## AgCoCu₃ (R3m, No. 160)
LDA results
magnetic moment: 0.30 μB per atom

## B2 LaMg (Pm3̄m, No. 221)
PBEsol results
remark: without LO-TO splitting
highest zone-center phonon: 205 cm⁻¹

## Mg₂Pt (C2/c, No. 15)
PET-OMAD-S (machine-learned potential) results
bulk modulus: 87 GPa

## AsAuCs₂ (Cmcm, No. 63), -0.75% (001) biaxial strain
r2SCAN results
volume: 36.7 Å³ per atom

## BiTi₂ (I4/mmm, No. 139)
r2SCAN results
density of states within about 0.2 eV of the Fermi level: 1.049 states/eV per atom

## C₄Ru₂TiW (Pmm2, No. 25)
PBEsol results
formation energy: 0.02 eV per atom

## As3PSe6 (Pm)
r2SCAN results
remark: doubtful: it includes the strain energy of another functional's geometry
formation energy: -0.06 eV per atom

## YNbS4 (P2/c), on the lattice of LaNbS4
OFR2 results
calculated band gap: 0.88 eV

## CoFeSiTi (F4̄3m, No. 216), +0.75% (001) biaxial strain
vdW-DF results
magnetic moment: 0.25 μB per atom
experiment: unstrained CoFeSiTi (F-43m): saturation moment per atom = 0.3108 μB (magnetometry)

## LaO₆TaTi (P3̄1c, No. 163)
DD-r²SCANH results
calculated smallest direct gap: 6.090 eV

## Al₂HfTa (Cmmm, No. 65)
PBEsol results
bulk modulus: 141 GPa

## In3Ga2Al2As7 (R3m)
r2SCAN results
density: 5.002 g/cm³
mean distance to the nearest neighbour: 2.492 Å
lattice constant a: 4.141 Å
lattice constant c: 71.23 Å
mean distance from the As site to its 4 nearest neighbours: 2.540 Å